LDA predicts that ZnSnAs2 (R3m) has a density of electronic states g(E) within roughly 0.2 eV on either side of the Fermi level of 0.061 states/eV per atom, a polycrystalline shear modulus in the Voigt-Reuss-Hill approximation of 27.88 GPa, a Hill-averaged Young's modulus of 72.47 GPa, an E − E(I4̄2d) of 36.35 meV/atom, a ν_VRH of 0.300 and a longitudinal wave velocity of the polycrystalline aggregate of 4.178 km s⁻¹. Experiment gives ZnSnAs2 (I-42d) a Young's modulus of 97.7 GPa.
PBEsol predicts that ScZrGa₂ (Pmmm) (-2% (001) biaxial strain) has a density of electronic states g(E) within roughly 0.2 eV on either side of the Fermi level of 0.781 states/eV per atom, an average electron speed at the Fermi level of 3.558 10⁵ m/s, a strain energy per atom of 6.577 meV/atom and an average in-plane stress (tensile positive) of -2.829 GPa.
PBE predicts that Co₃Ni₂Si₁₀ (R3̄m) (-2.4% (112̄0) biaxial strain) has a lattice parameter c of 45.60 Å, a crystallographic density Dx of 5.058 g/cm3, a mean nearest-neighbour (NN) spacing of 2.264 Å, a minimum first-shell distance around Co of 2.227 Å, a maximum distance from Co to its first-shell neighbors of 2.335 Å and an εzz (z normal to the (112̄0) plane) of 1.862 %.
GW (G0W0@PBE) predicts that tetragonal perovskite PbTiO₃ (uniaxial [001] strain of +0.8%) has a calculated direct band gap of 4.381 eV.
LAK predicts that NbSiGeC (R3m) has a density of states at the Fermi level of 0.454 states/eV per atom and an average electron speed at the Fermi level of 5.021 10⁵ m/s.
RPBE predicts that HgMg₇Te₈ (Pm) has a formation energy per atom of -0.82 eV/atom.
PBEsol predicts that rock-salt ScP (Fm3̄m) has a crystallographic density Dx of 3.478 g/cm3, a mean nearest-neighbour (NN) spacing of 2.627 Å, a lattice parameter a of 5.254 Å and an average P-site bond length (6 nearest neighbors) of 2.627 Å. Measurements on it find a density of 3.365 g/cm³ (NaCl type, powder, x-ray density) and a = 5.313 Å (NaCl type, powder).
PBEsol gives Y₂Ti₂O₅S₂ (I4/mmm) a calculated direct band gap of 0.673 eV. In experiments on it, the band gap is 1.9 eV.
PBEsol gives MnCoNi₂ (Pmmm) (uniaxial [001] strain of +0.5%) a density of electronic states g(E) within roughly 0.4 eV on either side of the Fermi level of 1.270 states/eV per atom, a maximum local spin moment of 2.749 μB, a strain energy per atom of 0.210 meV/atom and a σ_uniaxial (tensile > 0) of 1.380 GPa.
r2SCAN predicts that WMo₃C₄ (Pmm2) has a lattice parameter a of 2.826 Å, a b lattice parameter of 5.831 Å, a lattice parameter c of 5.050 Å, a crystallographic density Dx of 10.37 g/cm3, a mean nearest-neighbour (NN) spacing of 2.193 Å and a minimum first-shell distance around C of 2.191 Å.
AM05 gives PdSe2 (P63/mmc) (at 3 GPa) a density of electronic states g(E) within roughly 0.2 eV on either side of the Fermi level of 0.562 states/eV per atom.
LAK gives α-Sn a density of electronic states g(E) within roughly 0.2 eV on either side of the Fermi level of 0.035 states/eV per atom.
PBE predicts that Ga3AlP2As2 (Cm) (+1.5% uniaxial strain along [001], other dimensions held) has a lowest zone-centre optic mode frequency (negative when imaginary) of 66.24 cm^-1.
r2SCAN+SOC gives TaW₃GeSi₇ (Cm) (uniaxial [010] strain of +4.5%) (remark: doubtful: the average over energy may be far from the value at the Fermi level itself, and can even change the other way) a density of electronic states g(E) within roughly 0.4 eV on either side of the Fermi level of 0.188 states/eV per atom.
PBEsol gives CuScO₂ (P6₃/mmc) (at the lattice parameters of CuInO₂) (remark: doubtful) a harmonic average of the effective mass of holes over crystal directions of 2.287 m₀.
revPBE gives rock-salt TiC a K0 of 243 GPa. Measurements on it find a bulk modulus of 240 GPa.
PBEsol gives CaCu5-type LaCu₅ a cell volume per atom of 15.2 Å³ per atom.
PBE gives V₆SnGe (Pm3̄) a formation energy per atom of -0.19 eV/atom.
LDA predicts that Sc₃InN₄ (Pm3̄m) has a lattice parameter a of 4.479 Å, a crystallographic density Dx of 5.649 g/cm3, a mean nearest-neighbour (NN) spacing of 2.240 Å, a minimum first-shell distance around N of 2.240 Å and a maximum distance from N to its first-shell neighbors of 2.240 Å.
PBE predicts that HfZr2GeO8 (P-4m2) (remark: doubtful: it includes the strain energy of another functional's geometry) has a formation energy per atom of -2.84 eV/atom.
PBEsol gives CrMoN₃F₃ (Cm) a density of electronic states g(E) within roughly 0.2 eV on either side of the Fermi level of 0.221 states/eV per atom, a spin polarization around the Fermi energy of 48.46 % and a maximum local spin moment of 0.965 μB.
PBEsol gives Ge₂V₂Te₅ (P3m1) a maximum local spin moment of 2.324 μB.
LDA gives gamma-CuI (F-43m) a K0 of 62 GPa. Measurements on CuI (F-43m) find a bulk modulus of 35.5 GPa.
PBE gives ScNi₄Zn₈ (I4/mmm) a formation energy per atom of -0.28 eV/atom.
PBEsol gives fluorite CdF₂ a formation energy per atom of -2.17 eV/atom. Experiment gives it a formation enthalpy of -164.9 kcal/mol (298 K).
PBE gives HgPSe₂ (R3̄m) (pressure: 1 GPa) a lattice parameter a of 3.852 Å, a lattice parameter c of 20.52 Å, a crystallographic density Dx of 7.358 g/cm3, a mean nearest-neighbour (NN) spacing of 2.730 Å, a minimum first-shell distance around P of 2.646 Å and a maximum distance from P to its first-shell neighbors of 2.646 Å.
SevenNet-0 (machine-learned potential) predicts that RbThCuS₃ (Cmcm) has a lowest zone-centre optic mode frequency (negative when imaginary) of 29.84 cm^-1.
PBE gives a sheet of CoC₂N₂S₂ (in-plane uniaxial ε = +6%, ⊥ shortest lattice translation, other dimensions kept constant) a mean nearest-neighbour (NN) spacing of 1.425 Å, an out-of-plane distance between the outermost atoms of 2.790 Å, a minimum first-shell distance around N of 1.182 Å and a maximum distance from N to its first-shell neighbors of 1.182 Å.
PBEsol gives Al₄As₃Sb (R3m) (+1.2% (101̄0) biaxial strain) a harmonic average of the effective mass of holes over crystal directions of 0.237 m₀, a strain energy per atom of 2.811 meV/atom and an average in-plane stress (tensile positive) of 1.543 GPa.
MACE-MPA-0 (machine-learned potential) gives HfZrSiO6 (P3m1) (remark: without LO-TO splitting) a highest Γ-point phonon frequency of 794 cm^-1.
PBE+U gives KFeTiF6 (Imma) a lattice parameter a of 7.258 Å, a b lattice parameter of 7.685 Å and a lattice parameter c of 10.71 Å.
RPBE predicts that GeSSe (P3m1) (remark: doubtful: it includes the strain energy of another functional's geometry) has a formation energy per atom of -0.01 eV/atom.